Simulation summary

Calculations on Ti3HfC3 (Cmcm) with r2SCAN yield a density ρ of 7.012 g/cm^3, an average distance from each atom to its closest neighbor of 2.129 Å, an a-axis lattice constant of 8.901 Å, a unit-cell edge length b of 8.820 Å, a c-axis lattice parameter of 4.321 Å and a Hf-site bond length averaged over the 3 nearest neighbours of 2.226 Å.
Measurements on HfFe2 (Fd-3m) find a saturation moment per atom of 1.12 μB (4.2 K, saturation magnetization). Calculations on HfFe2 (Fd-3m, no. 227) with WC yield a magnetic moment per atom of 0.98 μ_B/atom.
With r2SCAN, we obtain for TlInB2O6 (R-3) (-3% biaxial strain in the (11-20) plane) a computed electronic band gap of 2.24 eV.
With DD-r2SCANH, we obtain for CsBrF2 (R-3m, no. 166) (cell parameters taken from CsClF2) a computed smallest direct gap of 7.883 eV.
Calculations on ScVCr2O6 (R3) with HSE06+BSE (remark: not the ground state) yield a binding energy of the lowest zero-momentum exciton of 2.318 eV.
Calculations on InGa2B2Sb5 (R3m) with r2SCAN yield a V/N of 25.7 Å³ per atom.
With r2SCAN+rVV10, we obtain for In2ZrSe3 (P2_1/m, no. 11) a V/N of 27.2 Å³ per atom.
With rev-vdW-DF2, we obtain for HfTiNb2Si8 (P2) an enthalpy of formation of -0.49 eV/atom.
Calculations on MnAl2SnO6 (R3) with HISS yield a maximum local spin moment of 4.386 μ_B.
With r2SCANh, we obtain for NiTa2F12 (P-1, no. 2) a maximum local spin moment of 1.809 μ_B.
Calculations on Ga3Al2P3As2 (R3m, no. 160) with PET-OMAD-S (machine-learned potential) yield a V/N of 21.2 Å³ per atom.
Calculations on Ga5Al3As8 (R3m, no. 160) (uniaxially strained by -1% along [11-20]) with r2SCAN yield an electron effective mass m* of 0.08 m_0.